DFT-PBE run on 2H-tantalum disulfide, sheet, 1 layer thick finished: work function = 6.0 eV; vs measured: TaS2 (P63/mmc): work function = 5.6 eV
DFT (LDA) run on fluorite-type PtSn₂ (111), 3.8 Å thick film finished: D(E) averaged from about 0.2 eV below to about 0.2 eV above EF = 0.708 states/eV per atom